Task: estimate the r2SCAN+rVV10 result for Co1 Cr1 Rb2 S4 [C2/m].
Answer: density ρ 3.31 g/cm^3, energy above the convex hull of competing phases 46 meV/atom and energy of cohesion 3.84 eV per atom

Task: estimate the r2SCAN+U result for molybdenum pentafluoride [C2/m].
Answer: maximum on-site magnetic moment 0.49 μ_B, saturation magnetization 0.00 T and energetic preference for ferromagnetism over the lowest-lying alternative ordering -16 meV per magnetic atom

Q: What does r2SCAN+U give for chromium(III) phosphate [Cmmm]?
A: The shear modulus G is 166 GPa and the elastic modulus (E) is 414 GPa.

Task: estimate the r2SCAN+rVV10 result for La1 O6 Pd1 Sb1 [P312].
Answer: volume per atom 13.7 Å^3/atom

Q: What does hybrid DFT (HSE06) give for rhombohedral double perovskite Ba2BiTaO6?
A: The enthalpy of formation is -2.57 eV per atom.

Q: What does hybrid DFT (HSE06) give for bismuth sodium titanate [R3]?
A: The calculated energy gap is 4.05 eV.
Experiment gives Bi0.5Na0.5TiO3 (rhombohedral perovskite, R3c) a band gap of 3.3 eV.

Q: What does DFT (PBE) give for CaFeAlTe4 [P3m1]?
A: The density ρ is 4.41 g/cm^3, the energy above the convex hull of competing phases is 194 meV/atom and the energy of cohesion is 3.34 eV per atom.

Task: estimate the DFT (PBE) result for F11 K3 Si2 [I4/mmm].
Answer: total magnetic moment per atom 0.00 μB per atom

Task: estimate the r2SCAN+rVV10 result for Mo3 S3 Te1 [R-3].
Answer: density ρ 6.20 g/cm^3, energy above the convex hull of competing phases 35 meV/atom, energy of cohesion 4.92 eV per atom and DOS at the Fermi level 0.58 per eV per atom

Task: estimate the DFT (r2SCAN) result for Eu2 Se4 Si1 [P21] (remark: the magnetic order is undecided).
Answer: total magnetic moment per atom 2.00 μB per atom

Task: estimate the DFT (PBE) result for Fe1 O6 Sb1 Sc1 [P42nm].
Answer: maximum on-site magnetic moment 1.61 μ_B, saturation magnetization 0.00 T and energetic preference for ferromagnetism over the lowest-lying alternative ordering -17 meV per magnetic atom

Q: What does DFT (r2SCAN) give for Zr4TcB2As [P4/mbm]?
A: The total magnetic moment per atom is 0.00 μB per atom.

Q: What does r2SCANh give for YSeF [Cmcm]?
A: The volume per atom is 21.9 Å^3/atom.
As measured, YSeF (Pnma) has a volume of 21.28 Å³/atom (diffraction).

Q: What does DFT (PBE) give for Li3TlI4 [I-42m]?
A: The total magnetic moment per atom is 0.00 μB per atom.

Q: What does DFT (PBE) give for TaB2 [R-3m]?
A: The volume per atom is 9.8 Å^3/atom.
When TaB2 (P6/mmm) is measured, the volume is 8.98 Å³/atom (diffraction).

Task: estimate the DFT (r2SCAN) result for Co1 Mo1 Si1 [Pnma].
Answer: total magnetic moment per atom 0.30 μB per atom

Task: estimate the DFT (r2SCAN) result for Er4InSb5 [R-3m].
Answer: enthalpy of formation -1.00 eV per atom

Q: What does DFT (r2SCAN) give for B1 O4 Sc1 V1 [Pnma]?
A: The enthalpy of formation is -2.90 eV per atom.

Q: What does r2SCAN+rVV10 give for Ba1 C2 Cs2 O6 [R-3m]?
A: The bulk modulus K is 35 GPa.

Q: What does DFT (PBE) give for Cl2 Cs1 Cu1 [I-42d]?
A: The calculated energy gap is 1.35 eV.

Task: estimate the the Bethe-Salpeter equation (on r2SCAN's bands) result for niobium oxytrifluoride [I4] (gap: HSE06).
Answer: E_b^BSE (lowest singlet exciton) 2.240 eV, energy of the first bright exciton relative to the lowest singlet exciton 344 meV, total oscillator strength density of the lowest-lying bright exciton 0.14 per nm³, polarization-maximized oscillator strength of the lowest bright excitonic transition 0.4 per nm³ and E(S_1) − E(T_1) 315.1 meV

Task: estimate the DFT (PBE) result for sodium tetrachloroberyllate [P21/m].
Answer: enthalpy of formation -1.68 eV per atom
In experiments on Na2BeCl4 (phase not stated), the formation enthalpy is -1324.2 kJ/mol (298 K).

Q: What does DFT (r2SCAN) give for Ag1 Cs3 Se1 [Pnma]?
A: The total magnetic moment per atom is 0.00 μB per atom.

Task: estimate the r2SCAN+U result for Ga2 O8 V3 [C2/m].
Answer: volume per atom 11.3 Å^3/atom